Calculated properties

compound  symmetry  system  functional  remark  theoretical smallest direct gap [eV]  measured
ordered Sc0.75Al0.25N  Pm, monoclinic  biaxial ε_∥ = -1%, (010) plane  hybrid DFT (HSE06)  -  2.767  -
SnGe5Te3Se3  -  two-dimensional structure  DFT (r2SCAN)  -  1.298  -
ordered Mg0.5Zn0.5Se  Cm, monoclinic  (100) biaxial strain, ε_∥ = +1.6%, ε_⊥ = 0  HSE06@PBE  -  2.761  -
Li8GeO6  R-3, rhombohedral  with the lattice vectors of Li8SnO6  DFT-PBEsol  -  3.626  -
Sr2ZrTiO6  Amm2, orthorhombic  initial symmetry: Cm (No. 8)  DFT-PBEsol  -  3.026  -
Pb2ZrTiO6  Imm2, orthorhombic  -  DFT (LDA)  -  2.655  -
PbSi5N8  R-3m, rhombohedral  biaxial ε_∥ = +4.5%, (0001) plane  GFN1-xTB (tight binding)  -  0.875  -
rutile TiO2  -  -  GW (G0W0 from PBE)  -  3.170  smallest direct gap = 3.2 eV (rutile)
Zr2N2O  I4/mmm, tetragonal  -  hybrid DFT (HSE06)  -  3.053  -
rock salt SrO  Fm-3m, cubic  at a pressure of 5 GPa  PBE+D3  doubtful  3.341  SrO (NaCl structure, Fm-3m) at ambient pressure: smallest direct gap = 5.79 eV (2 K, at X)
SnGe4SiN8  C2/m, monoclinic  -  DFT (r2SCAN)  -  1.617  -
Ba2ZrTiO6  P4/mmm, tetragonal  -  GW (G0W0 from PBE)  -  3.695  -
Ca3MgF8  Cmmm, orthorhombic  (010) biaxial strain, ε_∥ = -3%, ε_⊥ = 0  HSE06@PBE  -  9.059  -
NaCl-type LiBr  -  -  hybrid DFT (HSE06)  -  6.213  band gap = 7.6 eV (rock salt, mostly low-temperature values)
NaLuS2  R-3m, rhombohedral  [1-100], [11-20] shear strain component = +2.4%  HSE06@PBE  -  4.335  -
spinel Mg2GeO4  -  -  DFT-PBE  -  3.341  Mg2GeO4 (spinel, Fd-3m): optical gap = 5.1 eV (film, spectroscopic ellipsometry)
SnSiO4  P-421m  -  DFT-PBEsol  -  1.979  -
Mg2ZnO3  P-3m1, trigonal  (0001) biaxial strain, ε_∥ = +2.4%, ε_⊥ = 0  GW (G0W0 from PBE)  -  5.205  -
In2GaAlO6  P-6m2  -  PBE0@PBE  -  4.480  -
ScInAlN3  P3m1, trigonal  +1.5% uniaxial deformation along [11-20]  hybrid DFT (HSE06)  -  2.935  -
ordered In0.125Ga0.875Se  P3m1, trigonal  [1-100], [0001] shear strain component = +1.2%  HSE06@PBE  -  1.518  -
ZrSSe  -  two-dimensional structure  RPBE  -  0.740  -
ordered Ge0.5Si0.5O2  I-4, tetragonal  (110) biaxial strain, ε_∥ = +2.4%, ε_⊥ = 0  DFT (r2SCAN)  -  5.386  -
GaAlSeS  P3m1, trigonal  -  GW (G0W0 from PBE)  -  2.770  -
LaCuOS  P4/nmm, tetragonal  -  GW (G0W0 from PBE)  -  2.499  band gap = 3.1 eV
ordered GaSe0.5S0.5  P3m1, trigonal  -  HSE06@PBE  -  1.890  -
ordered CdS0.5Se0.5  P3m1, trigonal  -  HSE06@PBE  -  1.505  -
NaCl-type CsF  -  biaxial ε_∥ = +3%, (001) plane  HSE06@PBE  -  7.564  -
ordered SnS0.5Se1.5  P-3m1, trigonal  -  LDA (VWN)  -  0.852  -
Cs3Cl2Br  P-6m2  -  GW (G0W0 from LDA)  -  6.759  -
YScAlN3  I4mm  -  DFT-PBE  -  0.581  -
rock salt LaP  Fm-3m, cubic  biaxial ε_∥ = +2.4%, (001) plane  PBE0  doubtful: the step to a band edge, which was taken from another method's bands, may not hold here  1.212  -